We ran GW (G0W0@PBE) on NaZnAs [P4/nmm] (+2.25% equibiaxial strain in (001)) and found that its calculated minimum vertical band gap is 0.853 eV. Measurements on Cd0.5Zn0.5S0.5Se0.5 (wurtzite, P63mc) find a band gap of 2.43 eV (film, 300 K, optical transmission). We ran HSE06@PBE on CdZnSSe [R3m] (-0.5% biaxial strain in the (0001) plane) and found that its calculated minimum vertical band gap is 1.512 eV. When MgHfSi2O7 [C2] (-2.4% biaxial strain in the (010) plane) is calculated with HSE06@PBE, the calculated minimum vertical band gap is 6.496 eV. When Sr₂H₂ClBr [P4mm] is calculated with GW (G0W0@LDA), the calculated minimum vertical band gap is 5.935 eV. Experimentally, MgSiN2 (Pna21) has a smallest direct gap of 6.35 eV (film, optical transmittance). When magnesium silicon nitride [P3m1] is calculated with GW (G0W0@PBE), the calculated minimum vertical band gap is 2.758 eV. We ran DFT (PBEsol) on InAl₃N₄ [P3m1] and found that its calculated minimum vertical band gap is 1.328 eV. When InAlO₃ [R32] (uniaxial ε_[11̄00] = +2.25%, ε⊥ = 0) is calculated with DFT-LDA, the calculated minimum vertical band gap is 2.608 eV. We ran HSEsol on lanthanum tantalate [P4̄m2] and found that its calculated minimum vertical band gap is 4.065 eV. As measured, SiO2 (P42/mnm) at ambient pressure has an optical gap of 8.75 eV (single crystal, 290 K, optical absorption threshold). When silica [I4₁/amd] (1.5 GPa) is calculated with GW (G0W0@PBE), the calculated minimum vertical band gap is 9.500 eV. We ran PBE+D3(BJ) on zinc silicon nitride [R3m] (6 GPa) and found that its calculated minimum vertical band gap is 0.840 eV. We ran DFT (PBE) on orthorhombic BaCl2 [Pnma] and found that its calculated minimum vertical band gap is 5.146 eV. We ran HSE06@PBE on Na₃OCl [Pm3̄m] (+1% equibiaxial strain in (111)) and found that its calculated minimum vertical band gap is 3.606 eV. When WMoO₄ [Cm] (2 GPa) is calculated with HSE06@PBE, the calculated minimum vertical band gap is 2.116 eV. When tetragonal perovskite lead titanate (-2.4% equibiaxial strain in (100)) is calculated with DFT (PBE), the calculated minimum vertical band gap is 2.703 eV. When KLaTi₂O₆ [Amm2] (+3.6% shear, axes [001] and [100]) is calculated with DFT (PBE), the calculated minimum vertical band gap is 2.504 eV. When niobium oxytrichloride [P4̄2₁m] (+1.2% [100] uniaxial strain) is calculated with HSE06@PBE, the calculated minimum vertical band gap is 4.590 eV. We ran DFT (PBE) on MgGa₂GeN₄ [Pmm2] (+1% equibiaxial strain in (001)) and found that its calculated minimum vertical band gap is 1.076 eV. When Sr2CaMoO6 (P21/c) at ambient pressure is measured, the band gap is 2.7 eV (powder, diffuse reflectance). We ran HSE06@PBE on Sr2CaMoO6 [Fm-3m] (at 2 GPa) and found that its calculated minimum vertical band gap is 4.026 eV. Experiment gives MgZnO2 (alloy, P63mc) a band gap of 4.5 eV (film). When MgZnO₂ [Pmn2₁] is calculated with GW (G0W0@PBE), the calculated minimum vertical band gap is 3.601 eV. We ran HSE06@PBE on Na₂TaNbO₆ [R3] and found that its calculated minimum vertical band gap is 4.506 eV. We ran DFT-LDA on CuAlI₃Br [Cm] (1.5 GPa) and found that its calculated minimum vertical band gap is 0.644 eV. When Ge2SSe (alloy, Pnma) is measured, the smallest direct gap is 1.38 eV (polarised absorption and photoreflectance). We ran HSE06@PBE on Ge₂SSe [P4/nmm] and found that its calculated minimum vertical band gap is 0.953 eV. When Sc₂TiSiO₇ [Cm] (+1% [100] uniaxial strain) is calculated with DFT (PBEsol), the calculated minimum vertical band gap is 4.186 eV. As measured, unstrained InGaO3 (β-Ga2O3 type, C2/m) has a band gap of 3.3 eV (approximate). We ran HSE06 hybrid DFT on InGaO₃ [R3̄] (-0.8% [11̄00] uniaxial strain) and found that its calculated minimum vertical band gap is 3.279 eV.